First-principles data

Q: What does r2SCAN+U give for CaFe<sub>3</sub>O(PO<sub>4</sub>)<sub>3</sub> in P2<sub>1</sub>/m, No. 11?
A: The V/N is 12.0 Å³/atom.
As measured, CaFe3O(PO4)3 (P21/m) has a volume of 11.91 Å³/atom (293 K, diffraction).

Q: What does HSE06 + spin-orbit coupling give for holes in MgCdTe2 in I-42d?
A: The Seebeck coefficient S at T = 300 K and doping concentration 1e+18 cm⁻³ is 506 μV K⁻¹, the Seebeck coefficient S at T = 300 K and doping concentration 1e+19 cm⁻³ is 310 μV K⁻¹, the Seebeck coefficient S at T = 300 K and doping concentration 1e+20 cm⁻³ is 134 μV K⁻¹ and the Seebeck coefficient S at T = 300 K and doping concentration 1e+21 cm⁻³ is 39 μV K⁻¹.

Task: estimate the DFT-r2SCAN result for CdBeO<sub>2</sub> in I-42d, No. 122 (remark: signs depend on the cell's orientation).
Answer: piezoelectric charge constant (d<sub>14</sub>) 6.7 pC/N and piezoelectric charge constant (d<sub>36</sub>) 20.6 pC/N

Q: What does r2SCAN+U give for Ba2CoRuO6 in C2/m?
A: The distance to the convex hull is 0.0 meV atom⁻¹ and the density ρ is 6.60 g cm⁻³.

Task: estimate the r2SCAN + spin-orbit coupling result for Ba<sub>3</sub>CaGe<sub>2</sub> in Ibam, No. 72 (remark: The undoped crystal's own electrons and holes change the coefficient by 10 μV/K or more up to 10¹⁸ per cm³ at 300 K, up to 10¹⁹ at 600 K and up to 10²⁰ at 900 K, and the second set's often at heavier doping and lower temperature too. Those values, of which some even have their sign reversed, hang on the gap, and on giving electrons and holes the same relaxation time. r2SCAN usually makes a gap too narrow. HSE06 gives these bands a gap of 0.33 eV).
Answer: S (undoped, τ ∝ 1/DOS, 300 K) -237 μV K⁻¹, S (undoped, τ ∝ 1/DOS, 600 K) -149 μV K⁻¹ and S (undoped, τ ∝ 1/DOS, 900 K) -110 μV K⁻¹

Q: What does HSE06 + spin-orbit coupling give for p-type transport in Mg<sub>3</sub>HgS<sub>4</sub> in P-43m, No. 215?
A: The Seebeck coefficient S at T = 600 K and doping concentration 1e+18 cm⁻³ is 775 μV K⁻¹, the Seebeck coefficient S at T = 600 K and doping concentration 1e+19 cm⁻³ is 577 μV K⁻¹, the Seebeck coefficient S at T = 600 K and doping concentration 1e+20 cm⁻³ is 380 μV K⁻¹ and the Seebeck coefficient S at T = 600 K and doping concentration 1e+21 cm⁻³ is 196 μV K⁻¹.

Task: estimate the r2SCAN+U result for AgMnPdO<sub>4</sub> in Imma, No. 74 (at 600 K).
Answer: 50% thermal conductivity accumulation frequency at 100 nm grain size 88 1/cm and 90% thermal conductivity accumulation frequency at 100 nm grain size 347 1/cm

Task: estimate the DFT-HSE06 result for Ca(PF<sub>6</sub>)<sub>2</sub> (calcium hexafluorophosphate) in P-4m2, No. 115.
Answer: electronic part of the relative permittivity (ε<sub>el</sub>) 1.83, optical index n 1.35, birefringence δ 0.003, R (below E<sub>g</sub>) 0.022 and α<sub>el</sub> 9.85 Å³ per formula unit

Task: estimate the r2SCAN + spin-orbit coupling result for electrons as charge carriers in BaCO<sub>3</sub> (barium carbonate) in R3m, No. 160.
Answer: Seebeck coefficient S at T = 300 K and doping concentration 1e+18 cm⁻³ -553 μV K⁻¹, Seebeck coefficient S at T = 300 K and doping concentration 1e+19 cm⁻³ -356 μV K⁻¹, Seebeck coefficient S at T = 300 K and doping concentration 1e+20 cm⁻³ -170 μV K⁻¹ and Seebeck coefficient S at T = 300 K and doping concentration 1e+21 cm⁻³ -46 μV K⁻¹

Q: What does r2SCAN and r2SCAN+rVV10 give for AuPS<sub>2</sub> in Pm, No. 6?
A: The static dielectric constant is 8.7.

Q: What does DFT-r2SCAN give for half-Heusler ZrPtSn (at 600 K)?
A: The median MFP of heat-carrying phonons is 30 nm, the median phonon group velocity (heat-carrying modes) is 2.2 km s⁻¹ and the median phonon scattering time for heat-carrying modes is 12 ps.

Q: What does DFT-r2SCAN give for InGa<sub>2</sub>F<sub>9</sub> in P321, No. 150?
A: The stiffness coefficient c<sub>11</sub> is 56.8 GPa, the stiffness coefficient c<sub>12</sub> is -18.2 GPa, the stiffness coefficient c<sub>13</sub> is 31.3 GPa, the stiffness coefficient c<sub>33</sub> is 153 GPa, the stiffness coefficient c<sub>44</sub> is 55.9 GPa and the stiffness coefficient c<sub>14</sub> is -24.3 GPa.

Q: What does DFT-r2SCAN give for normal spinel magnesium gallate?
A: The electron polaron coupling constant α is 1.34, the polaronic binding energy of a conduction electron is 113 meV, the polaronic electron mass is 0.40 m_0, the hole Fröhlich parameter α<sub>h</sub> is 3.81, the hole polaron stabilization energy is 332 meV and the average longitudinal optical (LO) phonon energy is 82 meV.

Task: estimate the r2SCAN+rVV10 result for Ba2OTe in Cmcm.
Answer: average phonon frequency of the Ba atoms 86 1/cm, average phonon frequency of the O atoms 277 1/cm and average phonon frequency of the Te atoms 80 1/cm

Task: estimate the DFT-r2SCAN result for PbBiO(PO<sub>4</sub>) in P-1, No. 2 (at 300 K).
Answer: lattice contribution to the thermal conductivity parallel to a 1.2 W/mK, lattice thermal conductivity κ<sub>l</sub> in the b direction 1.2 W/mK and LTC along the c-axis 1.5 W/mK

Task: estimate the r2SCAN+rVV10 result for MoS2 in P-6m2 (remark: has imaginary modes).
Answer: softest phonon mode frequency (negative if unstable) -20 1/cm, maximum phonon frequency 474 1/cm and highest LO phonon frequency at Γ 472 1/cm

Q: What does r2SCAN+U give for NiPtO<sub>4</sub> in Cmmm, No. 65 (at 600 K)?
A: The 100 × F<sub>cubic</sub>/F<sub>harmonic</sub> at classical thermal displacements is 19, the percentage contribution of four-phonon processes to the scattering of heat-carrying phonons is 16 and the wave-like tunneling share of κ<sub>L</sub> in percent is 1.

Q: What does DFT-r2SCAN give for V<sub>5</sub>B<sub>6</sub> in Cmmm, No. 65?
A: The relative increase in electrical resistivity with temperature at 300 K is 0.49 % per K, the 77 K resistivity is 0.45 μΩ·cm, the 8 nm wire resistivity at 300 K along the best of three axes is 21 μΩ·cm, the current-weighted electron mean free path at 300 K is 10 nm, the Drude scattering time τ at 300 K is 22 fs and the Wiedemann–Franz electronic thermal conductivity at 300 K is 58 W/mK.

Q: What does DFT-r2SCAN give for Er<sub>3</sub>NiGaS<sub>7</sub> in P6<sub>3</sub>, No. 173?
A: The vib. free energy (50 K) is 36 meV atom⁻¹, the vib. free energy (100 K) is 33 meV atom⁻¹, the vib. free energy (200 K) is 16 meV atom⁻¹, the vib. free energy (298 K) is -11 meV atom⁻¹, the vib. free energy (600 K) is -136 meV atom⁻¹ and the vib. free energy (1000 K) is -361 meV atom⁻¹.

Q: What does r2SCAN and r2SCAN+rVV10 give for cubic cesium cadmium chloride?
A: The highest infrared-active longitudinal optical mode frequency is 280 1/cm.

Task: estimate the DFT-r2SCAN result for MgAs<sub>2</sub> in I4<sub>1</sub>22, No. 98 (remark: signs depend on the cell's orientation).
Answer: e<sub>14</sub> 0.06 C/m2

Task: estimate the DFT-r2SCAN result for Be2SeS in I-42d (at 300 K).
Answer: phonon thermal conductivity in the a direction inside one 100 nm grain 17 W/mK, grain-interior phonon thermal conductivity parallel to b at 100 nm grain size 17 W/mK and intragrain lattice thermal conductivity along c for a grain size of 100 nm 18 W/mK

Task: estimate the r2SCAN + spin-orbit coupling result for electrons as charge carriers in CdGaON in Pca2<sub>1</sub>, No. 29 (remark: The undoped crystal's own electrons and holes change the coefficient by 10 μV/K or more up to 10¹⁸ per cm³ at 900 K, and the second set's often at heavier doping and lower temperature too. Those values hang on the gap, and on giving electrons and holes the same relaxation time. r2SCAN usually makes a gap too narrow. HSE06 gives these bands a gap of 1.64 eV).
Answer: Seebeck coefficient S at T = 600 K and doping concentration 1e+18 cm⁻³ -346 μV K⁻¹, Seebeck coefficient S at T = 600 K and doping concentration 1e+19 cm⁻³ -165 μV K⁻¹ and Seebeck coefficient S at T = 600 K and doping concentration 1e+20 cm⁻³ -55 μV K⁻¹

Q: What does DFT-HSE06 give for the silicon 2p3/2 core state in 1T-silicon ditelluride?
A: The XPS binding energy referenced to E<sub>F</sub> is 99.88 eV.

Q: What does DFT-r2SCAN give for Zr<sub>2</sub>N<sub>2</sub>S in P-3m1, No. 164 (at 600 K)?
A: The κ-weighted median phonon group velocity for transport along the most conductive direction is 2.5 km s⁻¹ and the κ-weighted median phonon lifetime for transport along the most conductive direction is 3.8 ps.

Task: estimate the DFT-r2SCAN result for Ag<sub>2</sub>HgSiSeS<sub>3</sub> in Cm, No. 8.
Answer: vib. free energy (50 K) 32 meV atom⁻¹, vib. free energy (100 K) 25 meV atom⁻¹, vib. free energy (200 K) 0.0 meV atom⁻¹, vib. free energy (298 K) -36 meV atom⁻¹, vib. free energy (600 K) -187 meV atom⁻¹ and vib. free energy (1000 K) -446 meV atom⁻¹

Q: What does HSE06 + spin-orbit coupling give for electrons in Sr3ZnO4 in Cmmm?
A: The Seebeck coefficient S at T = 900 K and doping concentration 1e+18 cm⁻³ is -498 μV K⁻¹, the Seebeck coefficient S at T = 900 K and doping concentration 1e+19 cm⁻³ is -303 μV K⁻¹ and the Seebeck coefficient S at T = 900 K and doping concentration 1e+20 cm⁻³ is -129 μV K⁻¹.

Task: estimate the DFT-r2SCAN result for AgCuSn<sub>2</sub>S<sub>4</sub> in Fmm2, No. 42 (remark: has imaginary modes).
Answer: softest phonon mode frequency (negative if unstable) -178 1/cm and maximum phonon frequency 315 1/cm

Q: What does DFT-r2SCAN give for Ca2B2O5 in P212121 (remark: without LO-TO splitting)?
A: The maximum zone-center phonon frequency (no LO-TO splitting) is 1471 1/cm.

Q: What does HSE06 + spin-orbit coupling give for PbBi<sub>4</sub>Te<sub>7</sub> in P-3m1, No. 164?
A: The intrinsic electrical conductivity in the a direction divided by the relaxation time at 300 K is 0.41 ×10¹⁸ per Ω m s, the intrinsic electrical conductivity in the a direction divided by the relaxation time at 600 K is 2.7 ×10¹⁸ per Ω m s and the intrinsic electrical conductivity in the a direction divided by the relaxation time at 900 K is 6.0 ×10¹⁸ per Ω m s.

Task: estimate the r2SCAN + spin-orbit coupling result for p-type transport in SrZnAsF in P4/nmm, No. 129 (remark: The undoped crystal's own electrons and holes change the coefficient by 10 μV/K or more up to 10¹⁸ per cm³ at 900 K, and the second set's often at heavier doping and lower temperature too. Those values hang on the gap, and on giving electrons and holes the same relaxation time. r2SCAN usually makes a gap too narrow. HSE06 gives these bands a gap of 1.42 eV).
Answer: maximum S²σ/τ at 300 K 17 ×10¹⁰ W/(m K² s), maximum S²σ/τ at 600 K 45 ×10¹⁰ W/(m K² s) and maximum S²σ/τ at 900 K 69 ×10¹⁰ W/(m K² s)

Q: What does DFT-r2SCAN give for ErAl<sub>3</sub>C<sub>3</sub> in P6<sub>3</sub>/mmc, No. 194?
A: The electronic part of the relative permittivity (ε<sub>el</sub>) is 9.95, the optical index n is 3.15, the birefringence δ is 0.126, the R (below E<sub>g</sub>) is 0.269, the α<sub>el</sub> is 15.4 Å³ per formula unit and the highest infrared-active longitudinal optical mode frequency is 850 1/cm.